DFT results

According to DFT-HSE06, ScInPbBr$_6$ (P312) has a mean electron mass of 2.86 electron masses.
At the EV93 level, NbS$_2$H (R3m) shows a mean electron mass of 0.79 electron masses.
According to r2SCAN+D3(BJ), C4Br4S3 (P-1) (at 2 GPa) has a mean electron mass of 1.23 electron masses.
At the AM05 level, Sn3SSeTe (C2/m) (C2 configuration, 57% heteroatomic pairs) (remark: doubtful: it includes the strain energy of another functional's geometry) shows an energy relative to the Imm2 order of -11.47 meV/atom.
According to PET-OMat-S (machine-learned potential), Ga$_7$N$_2$P$_5$ (I$\bar{4}$m2) (+0.75% [001] uniaxial strain) has an energy relative to the unstrained cell of 0.331 meV/atom and a uniaxial stress, positive in tension of 0.792 GPa.
At the DFT-r2SCAN level, Ba2HfBiO6 (P-1) (biaxially strained by -2.4% in the (010) plane) shows a calculated band gap of 0.00 eV.
According to DFT-r2SCAN, Zn$_3$CuS$_4$ (P$\bar{4}$3m) has a calculated band gap of 0.00 eV.
At the DFT-PBEsol level, CdCr$_2$VO$_6$ (R3) shows an elastic constant C13 of 148.1 GPa, an elastic constant C33 of 249.4 GPa, an elastic constant C44 of 77.48 GPa, a largest spin moment on one atom of 2.507 μB, a Poisson's ratio (Hill average) of 0.338 and a longitudinal speed of sound in a polycrystal of 7.165 km/s.
At the DFT-PBEsol level, NaBH$_4$ (Cmcm) shows an energy of formation of -0.31 eV per atom. Experimentally, NaBH4 (Fm-3m) has a formation enthalpy of -188.6 kJ/mol (298 K).
At the DFT-r2SCAN level, CaMgPd$_2$Si$_2$ (P$\bar{3}$m1) (-0.5% [11$\bar{2}$0] uniaxial strain) shows a mean transverse strain of 0.140 %.
According to rVV10, C$_2$H$_6$N$_4$Se$_2$ (P2$_1$/c) has a bulk modulus of 20 GPa.
At the DFT-PBEsol level, chalcopyrite AgGaS$_2$ (I$\bar{4}$2d) shows an elastic constant C33 of 85.30 GPa, an elastic constant C44 of 25.64 GPa, a Poisson's ratio (Hill average) of 0.365, a longitudinal speed of sound in a polycrystal of 4.587 km/s, a transverse speed of sound in a polycrystal of 2.115 km/s and an elastic Debye temperature of 257.4 K. In the lab, AgGaS2 (I-42d) shows a C33 of 75.1 GPa (chalcopyrite), a C44 of 24.1 GPa (tetragonal, single crystal, 298 K), a Poisson's ratio of 0.37 and a Debye temperature of 255 K (T -> 0 K).
At the RPA@r2SCAN level, LiNbRhGa (F$\bar{4}$3m) shows an energy of formation of -0.55 eV per atom.
At the MACE-MPA-0 (machine-learned potential) level, Mo$_3$IrPtAl$_3$ (P3) (P3 ordering, 50% unlike pairs) shows a volume of 15.0 Å³ per atom.
According to DFT-HSE06, CsKNH$_5$ (Cm) has a lattice constant a of 9.704 Å, a lattice constant b of 4.202 Å, a lattice constant c of 7.601 Å, a density of 2.126 g/cm³, a mean distance to the nearest neighbour of 1.729 Å and a β of the conventional cell of 105.6 °.
At the DFT (LDA) level, In$_2$NAs (P3m1) shows a density of states within about 0.2 eV of the Fermi level of 0.231 states/eV per atom.
According to DFT-PBEsol, Fe2Al3Ga (C2) has a calculated band gap of 0.18 eV.
According to r2SCAN+D3(BJ), V2Pt3S4Se6 (P3m1) (+0.75% biaxial strain in the (0001) plane) has a volume of 20.0 Å³ per atom.
According to GAM, SrAu$_3$Pb (P4/nmm) (at the lattice parameters of SrAu$_3$Ge) has a density of states within about 0.2 eV of the Fermi level of 0.425 states/eV per atom.
According to PET-MAD-S 1.6 (machine-learned potential), BaMoO$_4$ (I4$_1$/amd) has a volume of 19.0 Å³ per atom. When BaMoO4 (I41/a) is measured, the volume is 16.67 Å³/atom (298 K, diffraction).
At the LAK level, In$_5$GaNAs$_5$ (Cm) (P = 4 GPa) shows a density of states within about 0.4 eV of the Fermi level of 0.071 states/eV per atom.
According to r2SCAN+rVV10, WS$_2$ (P$\bar{6}$m2) (P = 1.5 GPa) has a mean electron mass of 0.59 electron masses.
At the HSE06+D3 level, C$_{16}$H$_4$F$_6$P$_2$Se$_2$ (P$\bar{1}$) (P = 1.5 GPa) shows a calculated band gap of 1.87 eV.
According to WC, Nb$_3$CrC$_3$ (R3m) (+1.5% (0001) biaxial strain) has a density of states within about 0.2 eV of the Fermi level of 0.378 states/eV per atom.